Task: estimate the BEEF-vdW result for NbTa$_4$ (P$\bar{1}$).
Answer: calculated band gap 0.00 eV

Measurements on InGaS3 (P61) find a band gap of 2.73 eV (imaging spectroscopic ellipsometry).
Task: estimate the PBE0-1/3 result for InGaS3 (Cmc21).
Answer: calculated band gap 4.05 eV

Task: estimate the r²SCAN+D3(BJ) result for NbSn2PtSe8 (P2/m) (on the lattice of NbSn2PtS8).
Answer: calculated band gap 0.00 eV

Task: estimate the mBJ result for Cs2PbSeSO8 (R3m).
Answer: calculated band gap 5.48 eV

Task: estimate the DD-r²SCANH+SOC result for CaScLiS3 (C2/m).
Answer: calculated band gap 2.65 eV

Q: What does HSE06 give for Ni$_7$Mn (Fm$\bar{3}$m) (under biaxial strain of -1.5% in the (001) plane)?
A: The calculated band gap is 0.00 eV.

Task: estimate the r²SCAN result for GaInK$_2$H$_4$ (Amm2).
Answer: calculated band gap 1.35 eV

Q: What does vdW-DF-cx give for NbLiO$_2$ (R3m)?
A: The calculated band gap is 1.68 eV.

Task: estimate the HISS result for In$_3$BN$_3$P (P3m1) (under biaxial strain of +2% in the (11$\bar{2}$0) plane).
Answer: calculated band gap 0.39 eV

Q: What does PBEsol+SOC give for GaAgSc$_2$ (Fm$\bar{3}$m)?
A: The calculated band gap is 0.00 eV.

Task: estimate the HSE06 result for Al$_2$InScN$_4$ (R3m).
Answer: calculated band gap 2.75 eV

Q: What does HSE06 give for TiRuCoGa (F-43m) (remark: doubtful)?
A: The calculated band gap is 0.46 eV.

Task: estimate the LDA result for CuAuAgIn (I-4m2) (on the lattice of PdAuAgIn).
Answer: calculated band gap 0.00 eV

Task: estimate the HSE12s+SOC result for Hf$_2$CB (I4$_1$/amd).
Answer: calculated band gap 0.00 eV

Q: What does LDA give for Au$_4$Sr$_4$As$_3$P (Imm2) (under biaxial strain of -1.5% in the (001) plane, other dimensions fixed) (remark: doubtful: the gap is so narrow that the bands may be crossed or inverted)?
A: The calculated band gap is 0.13 eV.

Task: estimate the HSE06 result for Ta$_2$CO (P3m1).
Answer: calculated band gap 0.00 eV

In experiments on Ga0.25Al0.75As (alloy, F-43m), the band gap is 2.0 eV (300 K, indirect, Schottky barrier photoresponse).
Task: estimate the r²SCAN+rVV10 result for Al$_3$GaAs$_4$ (P2/m).
Answer: calculated band gap 0.00 eV

When Ba3SiO (orthorhombic inverse perovskite, Pnma) at ambient pressure is measured, the band gap is 0.62 eV (ceramic, 300 K, diffuse reflectance).
Task: estimate the HSE06 result for Ba$_3$SiO (Imma) (under 3 GPa).
Answer: calculated band gap 0.29 eV

In experiments on Cu2ZnGeSe4 (phase not stated), the band gap is 1.63 eV (direct).
Task: estimate the HSE12 result for stannite Cu2ZnGeSe4 (I-42m).
Answer: calculated band gap 1.16 eV

Experiment gives CuBS2 (I-42d) an optical gap of 3.61 eV (at an unstated temperature, by diffuse reflectance, on a powder).
Task: estimate the HSE06 result for chalcopyrite CuBS$_2$ (uniaxial strain ε = +3% along [001]).
Answer: calculated band gap 3.02 eV

Task: estimate the HSE06 result for Hg$_2$Cd$_5$S$_6$Se (Imm2) (+2% [100] uniaxial strain, lateral dimensions fixed).
Answer: calculated band gap 1.20 eV

Q: What does HSE06 give for Pb$_2$Zr (P2$_1$/m)?
A: The calculated band gap is 0.00 eV.

Task: estimate the HSE06 result for HfIrAu2 (P4/mmm).
Answer: calculated band gap 0.00 eV

Task: estimate the BEEF-vdW result for monoclinic Ga2SeTeS (Cc).
Answer: calculated band gap 0.70 eV

Task: estimate the optB88-vdW result for scheelite NbLuO$_4$ (I4$_1$/a).
Answer: calculated band gap 3.77 eV

Experiment gives CoCeSi3 (BaNiSn3 type, I4mm) a band gap of 0 eV (a metal, no gap).
Q: What does SOGGA11 give for CoCeSi$_3$ (Fmm2)?
A: The calculated band gap is 0.00 eV.

Q: What does HSE12 give for InPd$_3$ (R$\bar{3}$m)?
A: The calculated band gap is 0.00 eV.

Task: estimate the LDA result for Al$_2$GaN$_2$Sb (I$\bar{4}$m2).
Answer: calculated band gap 0.00 eV

Q: What does r²SCAN give for SnSi$_2$ (Imma) (under biaxial strain of -2.25% in the (001) plane)?
A: The calculated band gap is 0.00 eV.

Q: What does HSEsol give for Ti$_5$Zn (P$\bar{6}$m2)?
A: The calculated band gap is 0.00 eV.

Task: estimate the TM result for LuNiF6 (R-3).
Answer: calculated band gap 0.00 eV

Measurements on GaP0.2As0.8 (alloy, F-43m) find a band gap of 1.67 eV (polycrystal, 1e+17 carriers per cm³, 300 K, direct, electroreflectance).
Task: estimate the HSE06 result for Ga$_5$PAs$_4$ (Imm2) (keeping the In$_5$PAs$_4$ lattice).
Answer: calculated band gap 0.00 eV